gamma-GaSe in R3m, +1.6% uniaxial strain along [11-20] by BEEF-vdW -> calculated lowest direct bandgap 0.784 eV; vs measured: unstrained GaSe (R3m): band gap = 2.0 eV
AuV2Ti2 in I4/mmm by DFT (LDA) -> E_f -0.2 eV per atom
In7NAs6 in R3m by DFT (r2SCAN) -> calculated E_gap 0.0 eV
HgAg2SiS2Se2 in Fmm2 by DFT (r2SCAN) -> calculated E_gap 0.4 eV
BiLi2CsBr6 in R-3 by DFT (PBEsol) (remark: without LO-TO splitting) -> ω_max(Γ) 256 1/cm
Ag2CuGaF6 in C2/m by r²SCAN+SOC -> E_f -1.9 eV per atom
Cd2RaAs2 in P-3m1 by DFT (PBEsol) -> E_f -0.6 eV per atom
Mn2VTa3Ti4 in Amm2 by MACE-MPA-0 (machine-learned potential) -> E_f 0.0 eV per atom
ordered In0.25Al0.75Bi in Cm by AM05 -> E_f 0.1 eV per atom
stannite ZnCu2GeS4 by DFT (r2SCAN) -> V/N 19 Å³/atom
Cd2MgO3 in P-3m1 by r²SCAN+rVV10 -> V/N 12 Å³/atom
anatase-type ZrO2, +2.4% biaxial strain in the (110) plane by HSE06+BSE -> exciton binding energy (lowest direct state) 0.541 eV, excitation energy of the lowest-lying bright excitonic state 5.139 eV, refractive index at 589 nm including excitonic effects 2.155; vs measured: unstrained ZrO2 (phase not stated): refractive index = 2.05 (at 525 nm, approximate, for 500-550 nm)
NbTl2RbSe4 in I-42m, at 1 GPa by hybrid DFT (HSE06) -> V/N 32 Å³/atom
Y3CuSnS7 in P63 by r²SCAN+D3(BJ)-ATM -> average electronic part of the relative permittivity 7.068, n_avg (long-wavelength limit, mean over directions) 2.659
Lu2SrS2H4 in I4/mmm by DFT (PBEsol) -> elastic stiffness c44 59.84 GPa, Voigt-Reuss-Hill Poisson ratio ν_VRH 0.206, isotropic aggregate V_P 4.894 km/s, speed of sound (shear waves, polycrystal) 2.979 km/s, Θ_D (elastic) 405.6 K
K3Ta2BiO9 in P-3m1 by DFT (PBEsol) -> V/N 13 Å³/atom